DFT results

| crystal | symmetry | case | method | remark | result | measured |
|---|---|---|---|---|---|---|
| Rb₂IBrF₂ | Cmcm | - | HSEsol | doubtful: it includes the strain energy of another functional's geometry | energy of mixing from RbIF and RbBrF in the I4/mmm structure -16.58 meV/atom | - |
| Fe₂As₂TeSe | P1̄ | - | hybrid DFT (HSE06) | - | volume 16.6 Å³ per atom | - |
| In₅P₃As₂ | R3̄m | (112̄0) surface plane, 3.9 Å thick layer | r²SCAN+D4 | - | calculated band gap 0.00 eV | In5P3As2 (alloy, F-43m): band gap = 0.93 eV (film, 4 K, photoluminescence) |
| intermetallic Zn₁₅In | P6̄m2 | Sn replacing Zn (site 3 of 5), 1 out of 45 | r²SCAN+SOC | doubtful: it includes the strain energy of another functional's geometry | substitution energy 1.10 eV | - |